First-principles data

With MS-B86bl, we obtain for gray Se a computed direct band gap of 1.807 eV. As measured, it has a smallest direct gap of 1.95 eV (at an unstated temperature).

Calculations on Ca2CuAuO4 [P4/mmm, No. 123] with r2SCAN meta-GGA (remark: without LO-TO splitting) yield a highest phonon wavenumber at q = 0 (without LO–TO splitting) of 821 cm-1.

Calculations on RhNiAl2 [P4/mmm] with DFT (PBEsol) yield a cell parameter a of 2.931 angstrom, a c-axis lattice parameter of 5.807 angstrom, a density of 7.175 g/cm3, an average nearest-neighbor distance of 2.513 angstrom and a shortest interatomic distance involving Rh of 2.567 angstrom.

Calculations on HPbSeCl [C2/m] with DFT-LDA yield an atomic volume of 22.4 Å³/atom.